DFT results

1. BrLa4P3 (R-3m, #166): DFT-r2SCAN bulk modulus 63 GPa
2. MnTh3(021) surface (Cmcm, #63): DFT-r2SCAN surface energy 1.23 J/m²
3. Rb2Sn(OH)6 (rubidium hexahydroxostannate) (R-3, #148): DFT-HSE06 theoretical least direct gap 5.70 eV, theoretical band gap with spin-orbit coupling 5.69 eV
4. O6Sr2TaTm (Imm2, #44): DFT-r2SCAN (remark: 4f moments left out) net magnetic moment 0.00 μB per atom
5. Ga2Se5 (I4/m, #87): r2SCAN+rVV10 bulk modulus 30 GPa
6. Bi2Zr (Pnnm, #58): r2SCAN+rVV10, from the Fermi surface mean plasma frequency 1.53 eV
7. calcium-ferrite-type CaGa2O4 (Pnma): the Bethe-Salpeter equation (on r2SCAN's bands) binding energy of the lowest singlet exciton by the Bethe-Salpeter equation 0.271 eV, height of the lowest singlet exciton above the lowest triplet 36.7 meV, best-polarised oscillator strength of the first bright exciton 1.5 per nm³, total oscillator strength of the first bright exciton 0.49 per nm³, separation of the lowest singlet from the first that isn't dark 0.000 meV, height of the first bright exciton above the lowest singlet 0.000 meV
8. Hf3Te2 (I4/mmm, #139): r2SCAN+rVV10 net magnetic moment 0.00 μB per atom
9. C4NbTi3 (R-3m, #166): DFT-r2SCAN theoretical band gap 0.00 eV
10. Sb2Sc3Se (P-3m1, #164): r2SCAN+rVV10 net magnetic moment 0.00 μB per atom
11. SnGeS3 (P21/c): TASK theoretical excess of the least direct gap over the band gap in TASK 0.24 eV
12. In7Te10 (R32): DFT-r2SCAN volume 38.0 Å³ per atom [lab value: volume 35.52 Å³/atom (diffraction)]
13. Ga4Sb3As (I-42m), (101) surface: r2SCAN+rVV10 surface energy 0.84 J/m²
14. Be2Sn2AsP3 (C2): r2SCAN+rVV10 net magnetic moment 0.00 μB per atom
15. orthorhombic chromium vanadate: DFT-r2SCAN density 4.04 g/cm³, energy above competing phases -4 meV/atom, cohesive energy 5.75 eV/atom
16. KPr3Te4 (P63/mmc, #194): Meep, on r2SCAN wire-grid extinction ratio at 365 nm 12.8 dB, wire-grid transmittance at 365 nm 74 %